Relaxed structures from a DFT study of Bi on Mo's site in MoS2 (R3m)

They can include metastable forms and reference structures, such as a clean host or a free molecule. Learned potentials proposed many of the starting structures, and made any amorphous part.

A periodic cell (BiMo15S32, charge +1, atomic moments summing to 1.7 μB), relaxed in r2SCAN+rVV10:
48
Lattice="6.3508 -3.6667 -6.1949 0 7.3333 -6.1949 6.3508 3.6667 6.1949" pbc="T T T"
S 6.354 -1.548 -7.81
S 4.758 0.995 -7.773
S 7.95 0.996 -7.773
S 3.234 3.623 -7.775
S 9.473 3.623 -7.776
S 6.353 3.681 -7.768
S 1.779 6.275 -7.797
S 10.929 6.275 -7.799
Bi 6.353 -3.631 -6.195
Mo 4.748 -0.777 -6.198
Mo 7.961 -0.776 -6.198
Mo 3.19 1.841 -6.196
Mo 9.519 1.841 -6.197
Mo 6.355 1.871 -6.199
Mo 1.687 4.492 -6.2
Mo 11.022 4.492 -6.202
Mo 4.788 4.58 -6.2
Mo 7.921 4.58 -6.2
Mo 3.292 7.28 -6.198
Mo 6.355 7.328 -6.197
Mo 9.418 7.28 -6.2
S 6.355 -1.541 -4.588
S 4.759 0.997 -4.619
S 7.951 0.998 -4.619
S 3.236 3.624 -4.619
S 9.473 3.624 -4.62
S 6.355 3.682 -4.633
S 1.783 6.273 -4.601
S 10.924 6.271 -4.601
S 4.821 6.403 -4.617
S 7.889 6.402 -4.618
S 4.819 -0.928 -1.581
S 7.888 -0.928 -1.581
S 6.354 1.84 -1.554
S 4.769 4.574 -1.554
S 7.939 4.574 -1.553
S 3.162 1.829 -1.536
S 9.545 1.83 -1.536
S 6.354 7.325 -1.538
Mo 4.766 2.747 0.001
Mo 7.944 2.747 0.001
Mo 6.355 5.49 0.001
S 3.16 1.827 1.531
S 9.549 1.827 1.531
S 6.354 7.333 1.525
S 6.355 1.837 1.556
S 4.768 4.574 1.558
S 7.941 4.574 1.558

A periodic cell (BiMo15S32, charge -1), relaxed in r2SCAN+rVV10:
48
Lattice="6.3508 -3.6667 -6.1949 0 7.3333 -6.1949 6.3508 3.6667 6.1949" pbc="T T T"
S 6.367 -1.58 -7.79
S 4.772 0.991 -7.771
S 7.958 0.994 -7.772
S 3.238 3.64 -7.766
S 9.491 3.64 -7.767
S 6.364 3.681 -7.773
S 1.814 6.294 -7.804
S 10.916 6.292 -7.808
Mo 4.76 -0.791 -6.198
Mo 7.971 -0.788 -6.198
Mo 3.212 1.852 -6.195
Mo 6.367 1.874 -6.2
Mo 9.521 1.852 -6.196
Mo 1.685 4.513 -6.196
Mo 11.046 4.512 -6.196
Mo 4.807 4.583 -6.2
Mo 7.926 4.583 -6.201
Bi 0.01 7.316 -6.192
Mo 3.3 7.297 -6.196
Mo 9.433 7.299 -6.197
S 6.368 -1.571 -4.605
S 4.777 0.994 -4.62
S 7.956 0.996 -4.62
S 3.246 3.639 -4.623
S 9.485 3.639 -4.624
S 6.366 3.683 -4.632
S 1.82 6.294 -4.586
S 10.91 6.291 -4.583
S 4.837 6.409 -4.626
S 7.897 6.41 -4.626
S 4.835 -0.92 -1.573
S 7.897 -0.919 -1.572
S 3.182 1.835 -1.532
S 9.546 1.836 -1.532
S 6.364 1.85 -1.545
S 4.777 4.589 -1.549
S 7.953 4.59 -1.548
S 6.365 7.34 -1.533
Mo 6.367 -0.001 -0.002
Mo 4.77 2.758 0.004
Mo 7.96 2.759 0.004
Mo 6.366 5.501 0.006
S 3.175 1.831 1.529
S 9.553 1.832 1.529
S 6.365 7.347 1.531
S 6.365 1.846 1.554
S 4.774 4.59 1.56
S 7.957 4.59 1.559

A periodic cell (BiMo15S32, charge -1, atomic moments summing to 1.6 μB), relaxed in r2SCAN+rVV10:
48
Lattice="6.3508 -3.6667 -6.1949 0 7.3333 -6.1949 6.3508 3.6667 6.1949" pbc="T T T"
S 6.354 -1.573 -7.826
S 4.764 0.977 -7.769
S 7.944 0.976 -7.769
S 3.235 3.631 -7.772
S 9.471 3.631 -7.772
S 6.353 3.678 -7.771
S 1.785 6.272 -7.832
S 10.921 6.272 -7.831
Bi 6.355 -3.647 -6.182
Mo 4.749 -0.809 -6.198
Mo 7.963 -0.81 -6.199
Mo 3.2 1.843 -6.2
Mo 9.51 1.843 -6.2
Mo 6.355 1.868 -6.201
Mo 1.698 4.509 -6.199
Mo 11.01 4.508 -6.199
Mo 4.79 4.577 -6.2
Mo 7.918 4.577 -6.2
Mo 3.276 7.312 -6.198
Mo 6.355 7.318 -6.199
Mo 9.431 7.309 -6.198
S 6.355 -1.556 -4.566
S 4.764 0.981 -4.627
S 7.946 0.98 -4.628
S 3.24 3.626 -4.623
S 9.468 3.626 -4.623
S 6.354 3.678 -4.632
S 1.802 6.264 -4.552
S 10.905 6.263 -4.552
S 4.809 6.407 -4.626
S 7.899 6.406 -4.625
S 4.804 -0.924 -1.572
S 7.903 -0.925 -1.572
S 4.768 4.586 -1.554
S 7.94 4.586 -1.554
S 3.171 1.829 -1.543
S 6.354 1.837 -1.547
S 9.539 1.828 -1.542
S 6.353 7.351 -1.529
Mo 4.76 2.753 -0.003
Mo 7.951 2.752 -0.003
Mo 6.355 5.5 -0.001
S 3.168 1.828 1.531
S 6.355 1.836 1.542
S 9.542 1.827 1.531
S 6.354 7.357 1.519
S 4.766 4.585 1.552
S 7.943 4.584 1.552

A periodic cell (BiMo15S32, charge -3), relaxed in r2SCAN+rVV10:
48
Lattice="6.3508 -3.6667 -6.1949 0 7.3333 -6.1949 6.3508 3.6667 6.1949" pbc="T T T"
S 1.807 6.307 -7.852
S 10.921 6.306 -7.853
S 6.365 -1.598 -7.847
S 4.783 0.967 -7.768
S 7.947 0.969 -7.768
S 3.228 3.658 -7.762
S 6.365 3.682 -7.778
S 9.501 3.659 -7.761
Mo 4.756 -0.818 -6.197
Mo 7.976 -0.817 -6.197
Mo 3.216 1.853 -6.204
Mo 6.366 1.873 -6.204
Mo 9.517 1.853 -6.204
Mo 1.67 4.525 -6.194
Mo 11.061 4.525 -6.193
Mo 4.807 4.58 -6.199
Mo 7.925 4.581 -6.198
Bi 0.014 7.318 -6.163
Mo 3.283 7.314 -6.192
Mo 6.366 7.327 -6.198
Mo 9.448 7.315 -6.191
S 4.781 0.976 -4.633
S 7.95 0.978 -4.633
S 3.235 3.646 -4.633
S 9.496 3.646 -4.632
S 6.365 3.679 -4.628
S 4.825 6.411 -4.628
S 7.907 6.411 -4.627
S 6.366 -1.559 -4.527
S 1.836 6.287 -4.508
S 10.897 6.288 -4.507
S 4.815 -0.919 -1.565
S 7.917 -0.919 -1.564
S 6.364 1.842 -1.552
S 4.775 4.592 -1.558
S 7.955 4.592 -1.557
S 3.179 1.833 -1.535
S 9.55 1.832 -1.535
S 6.364 7.355 -1.534
Mo 4.773 2.758 -0.003
Mo 7.959 2.758 -0.004
Mo 6.366 5.506 -0.004
S 3.176 1.835 1.525
S 6.365 1.845 1.548
S 9.554 1.835 1.525
S 4.773 4.593 1.549
S 7.958 4.593 1.548
S 6.366 7.353 1.527

A periodic cell (BiMo15S32, charge -2, atomic moments summing to 0.7 μB), relaxed in r2SCAN+rVV10:
48
Lattice="6.3508 -3.6667 -6.1949 0 7.3333 -6.1949 6.3508 3.6667 6.1949" pbc="T T T"
S 6.366 -1.582 -7.832
S 4.776 0.981 -7.775
S 7.952 0.984 -7.775
S 3.234 3.648 -7.77
S 9.494 3.648 -7.769
S 6.364 3.682 -7.779
S 1.813 6.298 -7.838
S 10.913 6.294 -7.842
Mo 4.756 -0.804 -6.206
Mo 7.973 -0.802 -6.205
Mo 3.212 1.852 -6.205
Mo 6.365 1.874 -6.207
Mo 9.518 1.853 -6.204
Mo 1.678 4.519 -6.203
Mo 11.051 4.518 -6.202
Mo 4.806 4.582 -6.205
Mo 7.925 4.582 -6.204
Mo 3.29 7.306 -6.202
Mo 9.441 7.308 -6.202
S 6.366 -1.568 -4.576
S 4.778 0.983 -4.632
S 7.952 0.985 -4.632
S 3.239 3.643 -4.634
S 9.49 3.643 -4.633
S 6.364 3.681 -4.634
S 1.822 6.293 -4.561
S 10.906 6.29 -4.555
S 4.828 6.411 -4.633
S 7.903 6.412 -4.632
S 4.825 -0.92 -1.574
S 7.905 -0.919 -1.573
S 6.363 1.846 -1.554
S 4.775 4.591 -1.558
S 7.952 4.592 -1.559
S 3.181 1.835 -1.541
S 9.546 1.835 -1.542
S 6.363 7.347 -1.54
Mo 6.366 -0.004 -0.007
Mo 4.771 2.759 -0.005
Mo 7.958 2.759 -0.006
Mo 6.365 5.504 -0.005
Bi 6.357 10.987 -0.002
S 3.174 1.832 1.52
S 6.364 1.846 1.545
S 9.553 1.834 1.52
S 4.773 4.591 1.549
S 7.956 4.591 1.548
S 6.365 7.352 1.521

A periodic cell (BiMo15S32, atomic moments summing to 0.8 μB), relaxed in r2SCAN+rVV10 with forces of up to 0.11 eV/Å left:
48
Lattice="6.3508 -3.6667 -6.1949 0 7.3333 -6.1949 6.3508 3.6667 6.1949" pbc="T T T"
S 6.354 -1.564 -7.802
S 4.761 0.986 -7.772
S 7.948 0.986 -7.772
S 3.243 3.621 -7.776
S 9.463 3.62 -7.777
S 6.353 3.679 -7.769
S 1.78 6.267 -7.799
S 10.924 6.265 -7.802
Bi 6.353 -3.629 -6.197
Mo 4.747 -0.794 -6.197
Mo 7.966 -0.796 -6.198
Mo 3.2 1.842 -6.196
Mo 9.51 1.841 -6.197
Mo 6.355 1.868 -6.2
Mo 1.71 4.5 -6.2
Mo 10.999 4.498 -6.202
Mo 4.789 4.578 -6.2
Mo 7.92 4.578 -6.2
Mo 3.283 7.307 -6.199
Mo 6.356 7.318 -6.198
Mo 9.422 7.303 -6.2
S 6.355 -1.56 -4.597
S 4.763 0.989 -4.619
S 7.947 0.988 -4.62
S 3.247 3.621 -4.617
S 9.462 3.62 -4.618
S 6.354 3.681 -4.633
S 1.786 6.266 -4.598
S 10.918 6.263 -4.597
S 4.814 6.407 -4.623
S 7.894 6.406 -4.621
S 4.812 -0.924 -1.576
S 7.894 -0.925 -1.578
S 4.768 4.584 -1.551
S 7.941 4.584 -1.55
S 3.174 1.83 -1.541
S 6.354 1.84 -1.544
S 9.537 1.829 -1.54
S 6.354 7.345 -1.529
Mo 4.759 2.752 0.001
Mo 7.952 2.752 0
Mo 6.356 5.498 0.001
S 3.171 1.827 1.535
S 6.355 1.837 1.545
S 9.541 1.825 1.534
S 6.353 7.354 1.518
S 4.767 4.584 1.556
S 7.943 4.583 1.556

A periodic cell (BiMo15S32, atomic moments summing to 2.4 μB), relaxed in r2SCAN+rVV10:
48
Lattice="6.3508 -3.6667 -6.1949 0 7.3333 -6.1949 6.3508 3.6667 6.1949" pbc="T T T"
S 6.354 -1.561 -7.836
S 4.761 0.985 -7.768
S 7.946 0.986 -7.769
S 3.225 3.634 -7.77
S 9.481 3.635 -7.77
S 6.353 3.681 -7.771
S 1.788 6.282 -7.832
S 10.919 6.282 -7.831
Bi 6.355 -3.654 -6.179
Mo 4.754 -0.794 -6.199
Mo 7.956 -0.793 -6.2
Mo 3.19 1.843 -6.2
Mo 9.52 1.843 -6.201
Mo 6.355 1.873 -6.2
Mo 1.675 4.503 -6.198
Mo 11.034 4.502 -6.199
Mo 4.789 4.579 -6.199
Mo 7.92 4.579 -6.199
Mo 3.28 7.287 -6.198
Mo 6.355 7.329 -6.198
Mo 9.43 7.286 -6.198
S 6.355 -1.541 -4.556
S 4.76 0.989 -4.628
S 7.95 0.989 -4.628
S 3.229 3.629 -4.625
S 9.48 3.629 -4.625
S 6.354 3.68 -4.631
S 1.803 6.272 -4.553
S 10.906 6.271 -4.553
S 4.816 6.404 -4.622
S 7.893 6.403 -4.621
S 4.812 -0.928 -1.575
S 7.896 -0.928 -1.575
S 6.354 1.838 -1.556
S 4.769 4.577 -1.557
S 7.939 4.577 -1.557
S 3.161 1.829 -1.539
S 9.547 1.829 -1.538
S 6.354 7.331 -1.539
Mo 4.765 2.749 -0.003
Mo 7.945 2.749 -0.003
Mo 6.355 5.491 -0.002
S 3.158 1.829 1.527
S 9.55 1.828 1.528
S 6.354 7.336 1.527
S 6.354 1.837 1.551
S 4.767 4.576 1.554
S 7.941 4.576 1.554

A periodic cell (BiMo31S64, charge +1, atomic moments summing to 1.7 μB), relaxed in r2SCAN+rVV10:
96
Lattice="-12.7017 0 0 -6.3508 -11 0 -6.3508 -3.6667 12.3898" pbc="T T T"
Bi -6.345 -10.979 0.013
S -15.89 -9.167 1.528
S -12.704 -9.155 1.55
S -9.52 -9.164 1.528
S -11.118 -6.413 1.55
S -12.702 -3.655 1.527
S -6.356 -8.882 1.609
S -14.287 -6.415 1.55
S -7.951 -6.338 1.571
S -4.751 -6.34 1.572
S -9.471 -3.707 1.57
S -6.349 -3.657 1.563
S -3.228 -3.705 1.57
S -10.89 -1.053 1.605
S -1.808 -1.044 1.6
S -7.875 -0.932 1.571
S -4.827 -0.931 1.57
S -19.053 -10.996 4.634
S -15.876 -10.998 4.638
S -12.702 -10.997 4.637
S -9.529 -10.997 4.638
S -17.465 -8.244 4.638
S -14.292 -8.247 4.632
S -11.113 -8.247 4.633
S -7.94 -8.244 4.638
S -15.878 -5.495 4.638
S -12.702 -5.493 4.633
S -9.527 -5.496 4.638
S -6.352 -5.496 4.642
S -14.292 -2.747 4.638
S -11.113 -2.747 4.638
S -7.939 -2.746 4.642
S -4.764 -2.746 4.642
Mo -19.053 -12.83 6.189
Mo -15.878 -12.83 6.192
Mo -12.702 -12.829 6.194
Mo -9.527 -12.829 6.193
Mo -17.465 -10.079 6.189
Mo -14.29 -10.079 6.188
Mo -11.115 -10.079 6.189
Mo -7.94 -10.079 6.189
Mo -15.876 -7.329 6.188
Mo -12.702 -7.329 6.183
Mo -9.528 -7.33 6.189
Mo -6.352 -7.33 6.192
Mo -14.289 -4.579 6.189
Mo -11.115 -4.579 6.189
Mo -7.94 -4.58 6.194
Mo -4.763 -4.58 6.194
S -19.054 -10.996 7.741
S -15.877 -10.995 7.745
S -12.703 -10.992 7.742
S -9.528 -10.995 7.745
S -17.464 -8.246 7.744
S -14.288 -8.245 7.737
S -11.117 -8.245 7.738
S -7.941 -8.247 7.745
S -15.875 -5.498 7.742
S -12.703 -5.498 7.739
S -9.53 -5.498 7.743
S -6.352 -5.497 7.747
S -14.289 -2.746 7.745
S -11.116 -2.746 7.745
S -7.94 -2.746 7.748
S -4.764 -2.746 7.748
S -22.238 -12.832 10.85
S -19.055 -12.82 10.83
S -15.872 -12.829 10.849
S -12.707 -12.564 10.779
S -20.636 -10.082 10.83
S -17.47 -10.08 10.83
S -14.3 -10.006 10.806
S -11.102 -10.008 10.807
S -15.822 -7.371 10.807
S -9.578 -7.371 10.808
S -12.7 -7.324 10.815
S -17.252 -4.712 10.783
S -8.147 -4.703 10.787
S -14.228 -4.599 10.807
S -11.176 -4.597 10.808
S -19.053 -7.323 10.85
Mo -20.641 -11.91 12.385
Mo -17.468 -11.909 12.385
Mo -14.314 -11.778 12.383
Mo -11.092 -11.777 12.384
Mo -19.054 -9.164 12.384
Mo -15.866 -9.154 12.382
Mo -9.535 -9.156 12.383
Mo -12.701 -9.13 12.383
Mo -17.364 -6.496 12.383
Mo -8.036 -6.496 12.383
Mo -14.264 -6.423 12.383
Mo -11.136 -6.422 12.383
Mo -15.755 -3.707 12.384
Mo -12.703 -3.668 12.383
Mo -9.647 -3.702 12.383

A periodic cell (BiMo31S64, charge -1), relaxed in r2SCAN+rVV10 with forces of up to 0.11 eV/Å left:
96
Lattice="-12.7017 0 0 -6.3508 -11 0 -6.3508 -3.6667 12.3898" pbc="T T T"
Mo -14.286 -8.245 0.002
Mo -11.117 -8.246 0.002
Mo -7.963 -8.126 0.002
Mo -4.737 -8.123 0.001
Mo -12.703 -5.501 0.002
Mo -9.515 -5.491 0
Mo -6.35 -5.466 -0.001
Mo -3.185 -5.491 -0.001
Mo -11.025 -2.829 0.002
Mo -7.912 -2.762 -0.001
Mo -4.788 -2.762 -0.001
Mo -1.676 -2.833 0.002
Bi -12.704 -0.007 0.016
Mo -9.407 -0.035 0.001
Mo -6.35 -0.009 -0.001
Mo -3.293 -0.033 0.002
S -15.883 -9.167 1.533
S -9.521 -9.165 1.534
S -12.701 -3.66 1.534
S -12.703 -9.162 1.557
S -6.349 -8.901 1.602
S -14.289 -6.416 1.557
S -11.116 -6.415 1.556
S -7.949 -6.345 1.573
S -4.752 -6.344 1.574
S -9.474 -3.706 1.573
S -6.35 -3.663 1.57
S -3.226 -3.707 1.573
S -10.883 -1.044 1.608
S -1.819 -1.046 1.61
S -7.873 -0.937 1.573
S -4.827 -0.937 1.573
S -19.052 -10.998 4.632
S -15.875 -10.999 4.638
S -12.702 -10.998 4.639
S -9.528 -10.999 4.638
S -17.465 -8.245 4.638
S -14.291 -8.249 4.634
S -11.112 -8.249 4.634
S -7.938 -8.245 4.638
S -15.878 -5.497 4.639
S -12.701 -5.496 4.634
S -9.526 -5.497 4.639
S -6.351 -5.497 4.643
S -14.291 -2.749 4.638
S -11.112 -2.749 4.638
S -7.938 -2.748 4.643
S -4.763 -2.748 4.643
Mo -15.877 -12.831 6.194
Mo -12.701 -12.83 6.197
Mo -9.526 -12.831 6.194
Mo -17.464 -10.081 6.19
Mo -14.29 -10.081 6.191
Mo -11.114 -10.081 6.191
Mo -7.938 -10.081 6.189
Mo -15.877 -7.332 6.191
Mo -12.702 -7.331 6.186
Mo -9.526 -7.332 6.191
Mo -6.351 -7.332 6.194
Mo -14.289 -4.581 6.191
Mo -11.114 -4.581 6.191
Mo -7.939 -4.581 6.197
Mo -4.762 -4.581 6.197
Mo -12.701 -1.831 6.19
S -19.052 -10.998 7.744
S -15.877 -10.996 7.748
S -12.702 -10.993 7.747
S -9.526 -10.996 7.748
S -17.464 -8.249 7.748
S -14.287 -8.246 7.742
S -11.116 -8.246 7.742
S -7.94 -8.249 7.748
S -15.873 -5.5 7.746
S -12.702 -5.5 7.742
S -9.531 -5.5 7.746
S -14.288 -2.748 7.748
S -11.115 -2.748 7.748
S -6.351 -5.499 7.752
S -7.94 -2.747 7.752
S -4.762 -2.747 7.753
S -19.053 -12.826 10.836
S -12.701 -12.581 10.799
S -20.638 -10.083 10.836
S -17.468 -10.082 10.837
S -14.299 -10.014 10.817
S -11.103 -10.013 10.816
S -15.827 -7.371 10.818
S -9.575 -7.371 10.817
S -12.701 -7.329 10.819
S -17.245 -4.705 10.793
S -8.159 -4.706 10.792
S -14.226 -4.604 10.817
S -11.175 -4.603 10.817
S -22.233 -12.833 10.86
S -15.874 -12.831 10.86
S -19.052 -7.329 10.86

A periodic cell (BiMo31S64, charge -3), relaxed in r2SCAN+rVV10:
96
Lattice="-12.7017 0 0 -6.3508 -11 0 -6.3508 -3.6667 12.3898" pbc="T T T"
Bi -19.059 -11.003 0.037
Mo -14.292 -8.248 0.003
Mo -11.114 -8.245 0.003
Mo -7.963 -8.149 0.007
Mo -4.741 -8.147 0.008
Mo -12.701 -5.497 0.003
Mo -6.348 -5.466 -0.001
Mo -3.191 -5.488 0
Mo -11.041 -2.816 0.005
Mo -4.79 -2.762 -0.001
Mo -1.661 -2.816 0.007
Mo -9.428 -0.027 0.005
Mo -6.352 -0.013 -0.001
Mo -3.273 -0.024 0.006
S -15.887 -9.17 1.536
S -9.519 -9.168 1.537
S -12.702 -3.655 1.537
S -12.703 -9.164 1.553
S -14.29 -6.414 1.554
S -11.112 -6.412 1.554
S -7.942 -6.36 1.568
S -4.754 -6.361 1.57
S -9.482 -3.693 1.567
S -6.349 -3.663 1.572
S -3.215 -3.696 1.568
S -7.889 -0.933 1.569
S -4.812 -0.932 1.568
S -6.353 -8.898 1.686
S -10.879 -1.049 1.685
S -1.823 -1.047 1.691
S -19.062 -10.988 4.625
S -15.886 -10.989 4.631
S -12.711 -10.988 4.625
S -9.537 -10.989 4.63
S -17.473 -8.237 4.63
S -14.299 -8.24 4.623
S -11.123 -8.24 4.623
S -7.949 -8.238 4.628
S -15.888 -5.488 4.625
S -12.712 -5.489 4.623
S -9.537 -5.489 4.626
S -6.361 -5.489 4.631
S -14.3 -2.741 4.63
S -11.124 -2.741 4.631
S -7.95 -2.738 4.631
S -4.773 -2.739 4.631
Mo -19.063 -12.822 6.184
Mo -15.887 -12.822 6.185
Mo -12.714 -12.821 6.185
Mo -9.538 -12.823 6.185
Mo -17.475 -10.072 6.185
Mo -14.299 -10.071 6.182
Mo -11.125 -10.071 6.182
Mo -7.949 -10.072 6.184
Mo -15.884 -7.319 6.182
Mo -12.712 -7.322 6.179
Mo -9.539 -7.322 6.181
Mo -6.362 -7.322 6.184
Mo -14.3 -4.575 6.182
Mo -11.126 -4.572 6.181
Mo -7.952 -4.572 6.186
Mo -4.772 -4.573 6.186
S -19.063 -10.988 7.741
S -15.886 -10.988 7.743
S -12.712 -10.984 7.734
S -9.537 -10.988 7.742
S -17.473 -8.236 7.742
S -14.296 -8.238 7.738
S -11.127 -8.237 7.737
S -7.95 -8.238 7.741
S -15.883 -5.491 7.738
S -12.711 -5.491 7.737
S -9.543 -5.492 7.735
S -6.362 -5.488 7.746
S -14.3 -2.741 7.742
S -11.125 -2.741 7.742
S -7.948 -2.739 7.746
S -4.776 -2.739 7.745
S -12.702 -12.592 10.738
S -17.259 -4.699 10.735
S -8.146 -4.699 10.732
S -19.053 -12.828 10.84
S -20.639 -10.081 10.84
S -17.464 -10.08 10.839
S -14.29 -10.034 10.824
S -11.106 -10.036 10.824
S -15.838 -7.354 10.823
S -9.559 -7.358 10.825
S -12.7 -7.33 10.815
S -14.247 -4.596 10.822
S -11.155 -4.596 10.825
S -22.24 -12.837 10.865
S -15.867 -12.837 10.864
S -19.053 -7.319 10.865
Mo -15.858 -9.151 12.388
Mo -14.261 -6.427 12.388

A periodic cell (BiMo31S64, charge -2, atomic moments summing to 0.7 μB), relaxed in r2SCAN+rVV10:
96
Lattice="-12.7017 0 0 -6.3508 -11 0 -6.3508 -3.6667 12.3898" pbc="T T T"
Mo -14.292 -8.248 0.003
Mo -11.115 -8.245 0.002
Mo -7.964 -8.139 0.003
Mo -4.741 -8.137 0.004
Mo -12.701 -5.499 0.002
Mo -9.511 -5.486 -0.001
Mo -6.349 -5.465 -0.001
Mo -3.188 -5.489 -0.001
Mo -11.035 -2.822 0.003
Mo -7.91 -2.76 -0.001
Mo -4.79 -2.762 -0.001
Mo -1.667 -2.822 0.004
Bi -12.709 -0.006 0.02
Mo -9.421 -0.032 0.003
Mo -6.352 -0.01 -0.001
Mo -3.281 -0.029 0.003
S -15.888 -9.17 1.534
S -9.521 -9.168 1.535
S -12.703 -3.657 1.535
S -12.703 -9.162 1.554
S -6.353 -8.903 1.641
S -14.289 -6.416 1.554
S -11.114 -6.414 1.555
S -7.946 -6.353 1.57
S -4.751 -6.355 1.57
S -9.479 -3.698 1.569
S -6.35 -3.663 1.572
S -3.218 -3.701 1.568
S -10.885 -1.046 1.644
S -7.883 -0.932 1.57
S -4.819 -0.931 1.568
S -1.819 -1.045 1.651
S -19.052 -10.997 4.631
S -15.875 -10.999 4.636
S -12.701 -10.997 4.634
S -9.527 -10.999 4.636
S -17.464 -8.246 4.635
S -14.29 -8.248 4.63
S -11.112 -8.248 4.63
S -7.939 -8.246 4.636
S -15.877 -5.497 4.633
S -12.701 -5.496 4.63
S -9.526 -5.498 4.634
S -6.351 -5.497 4.639
S -14.29 -2.749 4.636
S -11.113 -2.749 4.637
S -7.939 -2.748 4.639
S -4.763 -2.747 4.639
Mo -15.877 -12.831 6.192
Mo -12.702 -12.83 6.193
Mo -9.527 -12.831 6.192
Mo -17.465 -10.081 6.189
Mo -14.29 -10.08 6.188
Mo -11.114 -10.079 6.188
Mo -7.939 -10.081 6.189
Mo -15.876 -7.33 6.188
Mo -12.702 -7.331 6.184
Mo -9.528 -7.331 6.188
Mo -6.351 -7.331 6.191
Mo -14.29 -4.582 6.188
Mo -11.115 -4.581 6.188
Mo -7.941 -4.581 6.193
Mo -4.762 -4.582 6.193
Mo -12.702 -1.831 6.189
S -19.053 -10.997 7.744
S -15.877 -10.996 7.747
S -12.702 -10.992 7.742
S -9.527 -10.997 7.747
S -17.464 -8.247 7.746
S -14.287 -8.246 7.742
S -11.116 -8.246 7.742
S -7.94 -8.248 7.747
S -15.872 -5.5 7.743
S -12.702 -5.5 7.742
S -9.531 -5.5 7.743
S -14.289 -2.749 7.747
S -11.115 -2.749 7.747
S -6.351 -5.498 7.751
S -7.938 -2.748 7.751
S -4.764 -2.748 7.751
S -19.054 -12.827 10.839
S -12.704 -12.586 10.767
S -20.638 -10.083 10.84
S -17.466 -10.081 10.839
S -14.296 -10.024 10.821
S -11.103 -10.026 10.821
S -15.832 -7.362 10.821
S -9.565 -7.364 10.823
S -12.7 -7.329 10.818
S -17.252 -4.703 10.762
S -8.153 -4.703 10.757
S -14.237 -4.598 10.821
S -11.165 -4.597 10.823
S -22.237 -12.836 10.862
S -15.872 -12.835 10.861
S -19.054 -7.325 10.861

A periodic cell (BiMo31S64, atomic moments summing to 0.9 μB), relaxed in r2SCAN+rVV10 with forces of up to 0.11 eV/Å left:
96
Lattice="-12.7017 0 0 -6.3508 -11 0 -6.3508 -3.6667 12.3898" pbc="T T T"
Bi -6.346 -10.976 0.013
Mo -14.288 -8.242 -0.001
Mo -11.114 -8.243 0
Mo -4.732 -8.133 -0.001
Mo -12.701 -5.495 -0.001
Mo -9.414 -0.021 -0.001
Mo -3.293 -0.029 -0.001
S -15.875 -9.166 1.537
S -9.524 -9.167 1.534
S -12.701 -3.641 1.523
S -12.701 -9.158 1.552
S -6.353 -8.902 1.606
S -14.285 -6.411 1.554
S -11.119 -6.412 1.555
S -4.752 -6.351 1.571
S -7.951 -6.346 1.571
S -9.461 -3.714 1.577
S -6.351 -3.662 1.569
S -3.241 -3.715 1.577
S -10.893 -1.064 1.607
S -1.812 -1.063 1.605
S -7.883 -0.932 1.571
S -4.824 -0.933 1.572
S -19.053 -10.998 4.635
S -15.876 -10.999 4.64
S -12.702 -10.999 4.641
S -9.528 -10.999 4.64
S -17.465 -8.246 4.64
S -14.291 -8.249 4.635
S -11.113 -8.249 4.636
S -7.939 -8.246 4.64
S -15.878 -5.497 4.641
S -12.702 -5.495 4.636
S -9.526 -5.497 4.641
S -6.351 -5.497 4.645
S -14.292 -2.749 4.64
S -11.112 -2.749 4.64
S -7.939 -2.747 4.646
S -4.764 -2.747 4.646
Mo -15.878 -12.831 6.196
Mo -12.702 -12.83 6.199
Mo -9.526 -12.831 6.196
Mo -17.465 -10.081 6.192
Mo -14.29 -10.081 6.192
Mo -11.114 -10.081 6.193
Mo -7.939 -10.081 6.191
Mo -15.877 -7.332 6.191
Mo -12.702 -7.331 6.187
Mo -9.527 -7.332 6.192
Mo -6.351 -7.332 6.195
Mo -14.289 -4.581 6.193
Mo -11.115 -4.581 6.193
Mo -7.94 -4.582 6.198
Mo -4.763 -4.581 6.198
Mo -12.702 -1.832 6.191
S -19.053 -10.998 7.745
S -15.878 -10.996 7.749
S -12.702 -10.993 7.747
S -9.526 -10.996 7.749
S -17.464 -8.248 7.749
S -14.288 -8.247 7.742
S -11.117 -8.247 7.742
S -7.94 -8.248 7.749
S -15.874 -5.501 7.746
S -12.702 -5.5 7.743
S -9.531 -5.501 7.747
S -14.288 -2.748 7.749
S -11.116 -2.748 7.75
S -6.351 -5.499 7.752
S -7.94 -2.748 7.753
S -4.762 -2.748 7.754
S -19.052 -12.824 10.837
S -12.704 -12.58 10.79
S -20.634 -10.079 10.834
S -17.471 -10.08 10.833
S -14.3 -10.015 10.815
S -11.103 -10.02 10.815
S -15.812 -7.379 10.808
S -9.591 -7.38 10.808
S -12.701 -7.329 10.816
S -17.254 -4.723 10.788
S -8.153 -4.723 10.789
S -14.235 -4.598 10.816
S -11.173 -4.599 10.815
S -22.225 -12.831 10.851
S -15.877 -12.833 10.854
S -19.052 -7.311 10.862
Mo -14.31 -11.794 12.388
Mo -15.87 -9.159 12.387
Mo -9.536 -9.161 12.387
Mo -12.702 -9.134 12.387
Mo -17.34 -6.496 12.387
Mo -8.061 -6.501 12.387
Mo -14.263 -6.429 12.387
Mo -11.141 -6.428 12.387
Mo -12.703 -3.676 12.388
